{"compound": "monoclinic LiMgCl2Br", "space_group": "No. 11", "method": "r2SCAN", "volume [Å³ per atom]": 22.5}
{"compound": "monoclinic Mg2Cr2O7", "space_group": "No. 12", "system": "(110) surface plane, slab thickness = 9.9 Å", "method": "HSEsol", "ionization potential [eV]": 6.02}
{"compound": "Lu5Ge3C", "space_group": "P63/mcm", "system": "neutral C vacancy, 36-atom cell", "method": "PBEsol", "density of states within about 0.4 eV of the Fermi level [states/eV per atom]": 0.412}
{"compound": "tetragonal ZrV2B2", "space_group": "No. 139", "system": "(100) surface plane, slab thickness = 8.5 Å", "method": "HSE06", "density of states within about 0.2 eV of the Fermi level [states/eV per atom]": 0.611}
{"compound": "AuSn4", "system": "(001)-oriented film, with a thickness of about 10 Å", "method": "optB86b-vdW", "density of states within about 0.2 eV of the Fermi level [states/eV per atom]": 0.460}
{"compound": "monoclinic Ag3Al", "space_group": "No. 15", "system": "(001) surface plane, slab thickness = 4.7 Å", "method": "r2SCAN+D3(BJ)", "calculated band gap [eV]": 0.00}
{"compound": "hexagonal Mg3La", "space_group": "No. 194", "system": "(0001) surface plane, slab thickness = 7.9 Å", "method": "sX-LDA", "work function [eV]": 3.34}
{"compound": "tetragonal TiRu2Ni3Al4", "space_group": "No. 99", "system": "(110) surface plane, slab thickness = 6.3 Å", "method": "PBEsol", "work function [eV]": 4.68}
{"compound": "LiH2OCl", "space_group": "Pmma", "system": "Se substituting for Cl, 1 in 8", "method": "r2SCAN+rVV10", "calculated widest gap near the Fermi level [eV]": 3.714, "calculated gap between filled and empty levels [eV]": 0.972}
{"compound": "hexagonal BiSF", "space_group": "No. 186", "method": "N12", "remark": "doubtful: it includes the strain energy of another functional's geometry", "energy of formation [eV per atom]": -1.28}
{"compound": "orthorhombic BiInSe3", "space_group": "No. 62", "system": "(100) surface plane, slab thickness = 4.9 Å", "method": "HISS", "calculated band gap [eV]": 1.49, "observed": "BiInSe3 (alloy, R-3m): band gap 0.85 eV (film, optical)"}
{"compound": "orthorhombic SrGaBi", "space_group": "No. 62", "system": "(110) surface plane, slab thickness = 8.4 Å", "method": "r2SCAN", "mean distance to the nearest neighbour [Å]": 2.958, "distance between the film's outermost nuclei [Å]": 7.928, "shortest distance between two atoms [Å]": 2.673}
{"compound": "rhombohedral Sc2Pd4ZnIn", "space_group": "No. 166", "system": "(10-10) surface plane, slab thickness = 6.5 Å", "method": "HSE06", "work function [eV]": 3.68}
{"compound": "rhombohedral Mg4PdZn2", "space_group": "No. 166", "system": "(0001) surface plane, slab thickness = 14.4 Å", "method": "r2SCAN", "work function [eV]": 3.37}
{"compound": "rhombohedral CoPtNi5", "space_group": "No. 160", "system": "(11-20) surface plane, slab thickness = 6.4 Å", "method": "LDA", "work function [eV]": 4.60}
{"compound": "cotunnite hafnium oxide", "system": "(010) surface plane, slab thickness = 8.2 Å", "method": "HISS+SOC", "electron affinity [eV]": 2.62, "observed": "HfO2 (phase not stated): electron affinity 2.7 eV"}
{"compound": "V3SiC", "space_group": "Pnma", "system": "neutral C vacancy, 40-atom cell, from the pure elements", "method": "MS-B86bl", "remark": "doubtful: it includes the strain energy of another functional's geometry", "defect formation energy [eV]": 1.75}
{"compound": "rhombohedral La2RuSi", "space_group": "No. 160", "system": "(11-20) surface plane, slab thickness = 4.2 Å", "method": "HSE06", "calculated band gap [eV]": 0.00}
{"compound": "monoclinic Ge9Si5", "space_group": "No. 8", "system": "phosphorus replacing silicon (site 2 of 5), on 1 of 15 sublattice sites", "method": "r2SCAN", "lattice constant a [Å]": 17.14, "lattice constant b [Å]": 3.963, "lattice constant c [Å]": 9.651, "mean distance from the doped site to its 4 nearest neighbours [Å]": 2.414, "change in volume per atom [%]": -0.110}
{"compound": "tetragonal SrCaCr2O8", "space_group": "No. 119", "system": "(100) surface plane, slab thickness = 3.7 Å", "method": "PBEsol+U", "ionization potential [eV]": 6.90}
{"compound": "hexagonal niobium diboride", "system": "bromine replacing boron, doped with 12.5% bromine", "method": "PBEsol+DMFT", "largest lasting moment of a d shell in the paramagnet [μB]": 0.106, "largest instantaneous moment of a d shell [μB]": 1.700}
{"compound": "tetragonal RhIn5", "space_group": "No. 140", "method": "HSE06", "density of states within about 0.4 eV of the Fermi level [states/eV per atom]": 0.361}
{"compound": "WSi", "system": "(101)-oriented film, around 11 angstroms thick, outermost silicon swapped out for aluminum", "method": "PBEsol", "work function [eV]": 4.62}
{"compound": "tetragonal FePt2Ni9", "space_group": "No. 123", "method": "PBEsol", "density of states within about 0.4 eV of the Fermi level [states/eV per atom]": 1.270, "spin polarisation near the Fermi level [%]": -48.58, "largest spin moment on one atom [μB]": 2.869}